Computed values

| Crystal | Space group | System | measured | Theory | Remark | Result |
|---|---|---|---|---|---|---|
| α-magnesium pyrovanadate | - | - | - | HSE06 hybrid DFT | - | computed least direct gap 4.79 eV |
| ScInF6 | R-3 | - | - | r²SCAN, quasi-harmonic to first order | - | mean linear thermal expansion at 300 K by r2SCAN 38.8 10⁻⁶/K; mean Grüneisen parameter at 300 K by r2SCAN 0.44; thermal pressure coefficient at 300 K by r2SCAN 0.98 MPa/K; thermal expansion along a at 300 K by r2SCAN 66.1 10⁻⁶/K; thermal expansion along b at 300 K by r2SCAN 66.1 10⁻⁶/K; thermal expansion along c at 300 K by r2SCAN -15.7 10⁻⁶/K |
| CdBe3S4 | R3m | - | - | HSE06 hybrid DFT | - | volume 16.7 Å³/atom |
| bismuth tellurochloride | P6_3mc | - | band gap = 0.77 eV (an absorption edge that doping may raise slightly, at 5 K, by infrared transmission, on thin flakes) | r²SCAN+rVV10 | - | computed band gap 1.51 eV |
| tribarium silicate | I4/mcm | - | - | a fit to the RPA's screening (on r²SCAN's bands) | - | inverse range of the screening 1.38 Å⁻¹ |
| MgO6PtSm2 | P2_1/c | - | - | r2SCAN meta-GGA | - | volume 11.9 Å³/atom |
| CoLaO6Te | P-31c | - | - | r²SCAN+U | - | volume 12.9 Å³/atom |
| Ag2SiTe4Zn | I-4 | temperature: 600, bands: hse06, carriers: holes, doping: 19 | - | r²SCAN's bands fitted to HSE06's (with spin-orbit coupling) | - | band gap of the bands used, in HSE06 with spin-orbit coupling 1.38 eV |
| sodium aurate | Cmcm | - | - | r²SCAN+rVV10 | - | magnetic moment 0.00 μB/atom |
| ClGe2La3 | C2/m | - | - | r2SCAN meta-GGA | - | bulk modulus 49 GPa |
| O3PbV | P4mm | temperature: 300, grain: 50, mass of: Pb, mass: 40.0 | - | Boltzmann equation in the hybrid HSE06, with Pb's mass set to 40 | without scattering by spins | mean lattice thermal conductivity at 300 K by the Boltzmann equation in HSE06, with one element's mass changed 13.32 W/(m K); lattice thermal conductivity in its best direction at 300 K by the Boltzmann equation in HSE06, with one element's mass changed 16.59 W/(m K); lattice thermal conductivity in its worst direction at 300 K by the Boltzmann equation in HSE06, with one element's mass changed 6.79 W/(m K); ratio of the best direction's lattice thermal conductivity to the worst's at 300 K by the Boltzmann equation in HSE06, with one element's mass changed 2.44; mean lattice thermal conductivity with one isotope of each element at 300 K by the Boltzmann equation in HSE06, with one element's mass changed 13.34 W/(m K); lattice thermal conductivity along a at 300 K by the Boltzmann equation in HSE06, with one element's mass changed 16.59 W/(m K) |
| As2In2Rb | P6_3/mmc | - | - | r²SCAN+rVV10 | - | formation energy -0.41 eV/atom |
| CoFe5Ga2 | Pbam | - | - | r2SCAN meta-GGA | - | largest atomic moment 2.72 μB; magnetisation 1.72 T; size of the spin polarisation at Fermi level 1 %; lead of parallel spins over the best other order 135 meV per magnetic atom |
| L21 Cu2InPr | - | - | - | r²SCAN, from the optical spectrum | - | plasma energy of the free electrons 4.30 eV |
| wurtz-stannite CdCu2Se4Si | - | - | - | r2SCAN meta-GGA | - | lattice thermal conductivity along a at 300 K by the Boltzmann equation in r2SCAN 3.14 W/(m K); lattice thermal conductivity along b at 300 K by the Boltzmann equation in r2SCAN 2.25 W/(m K); lattice thermal conductivity along c at 300 K by the Boltzmann equation in r2SCAN 3.26 W/(m K); free path beyond which half of the heat is carried at 300 K by the Boltzmann equation in r2SCAN 135.6 nm; mean lattice thermal conductivity with one isotope of each element at 300 K by the Boltzmann equation in r2SCAN 2.91 W/(m K); share of the heat-carrying phonons' scattering that is by four-phonon collisions at 300 K by the Boltzmann equation in r2SCAN 14.0 % |
| Ba4O36Si12Sn3Ti | P312 | (10-10) slab | - | r2SCAN meta-GGA | may be polar | surface energy 1.28 J/m2 |
| Au2Ca5 | C2/c | - | - | r2SCAN meta-GGA | - | phonon-limited resistivity at 300 K along the best direction in r2SCAN 33.08 μΩ cm |
| GaGeSb | P-3m1 | - | - | r²SCAN+rVV10 | - | density 5.49 g/cm³; energy above competing phases 83 meV/atom; cohesive energy 3.35 eV/atom; states at Fermi level 0.05 per eV per atom |
| SrAu2GeSe4 | I222 | - | - | r²SCAN+rVV10 | - | formation energy -0.71 eV/atom |
| Sc2WO6 | P42/mnm | - | - | r²SCAN's bands fitted to HSE06's (with spin-orbit coupling) | - | band gap of the bands used, in HSE06 with spin-orbit coupling 3.91 eV |
| O4ScV2 | I4_1/amd | - | - | r²SCAN+U | - | formation energy -2.90 eV/atom |
| Bi2Se | P-3m1 | - | - | r²SCAN+D4, with independent particles | - | film's extinction coefficient k at 193 nm 1.32; film's refractive index n at 193 nm 0.76 |
| chalcopyrite MgSiAs2 | I-42d | - | - | Boltzmann equation in r²SCAN | - | share of the lattice thermal conductivity that is tunnelling between modes at 300 K by the Boltzmann equation in r2SCAN 0.59 %; ratio of the best direction's lattice thermal conductivity to the worst's at 300 K by the Boltzmann equation in r2SCAN 1.01; lattice thermal conductivity in its worst direction at 300 K by the Boltzmann equation in r2SCAN 21.06 W/(m K); mean width of the phonons, as a share of their frequency, at 300 K by the Boltzmann equation in r2SCAN 0.53 %; mean lattice thermal conductivity in r2SCAN at 300 K 21.16 W/(m K) |
| Cd3Ti4 | I4/mmm | (114) slab | - | GGA-PBEsol | - | work function 3.87 eV |